Compound, Space group, Case, Method, Result, lab value
rhombohedral BiSbTe3, No. 160, "2D form, thickness of 2 layers", PBE+D3(BJ), cleavage energy 0.47 J/m2, -
anatase TiO2, I41/amd, "(100) surface, 3.8 Å film", DFT-PBE, surface energy 0.44 J/m2, "TiO2 (anatase, I41/amd): mean surface energy = 0.7 J/m²"
hexagonal Ga2TeS, No. 187, "+1.5% biaxial strain in the (0001) plane, indexed on the ordered cell", PBE+D3(BJ), lattice constant a 3.907 Å; lattice constant c 15.83 Å, -
trigonal InGaP2, No. 156, -, HSEsol, calculated widest gap near the Fermi level 1.362 eV; calculated gap between filled and empty levels 1.362 eV, "InGaP2 (alloy, F-43m): band gap = 1.9 eV (295 K)"